Computed values

compound & symmetry & case & theory & calculated energy band gap [eV] & experimental value \\
\hline
WS & P-6m2 & - & HSE06 hybrid DFT & 0.00 & - \\
AuNa₄Cl₃ & Pm-3m, cubic & - & PBEsol0 & 4.82 & - \\
ordered Hf₀.₇₅Ti₀.₂₅O₂ & C2/m, monoclinic & -1.6% biaxial strain in the (001) plane & AK13 & 3.05 & - \\
WNb₃O₈ & Pm-3m, cubic & +0.8% uniaxial strain along [111] & HSE06 hybrid DFT & 0.00 & - \\
CuCoSr₂ & R3m, rhombohedral & - & HSE06 hybrid DFT & 0.00 & - \\
cubic CaF₂ & - & - & LDA (VWN) & 6.95 & band gap = 12.0 eV \\
ScP₂ & P6/mmm, hexagonal & - & GGA-PBEsol & 0.00 & - \\
MgCd2O3 & P-3m1 & - & HSE06 hybrid DFT & 2.04 & - \\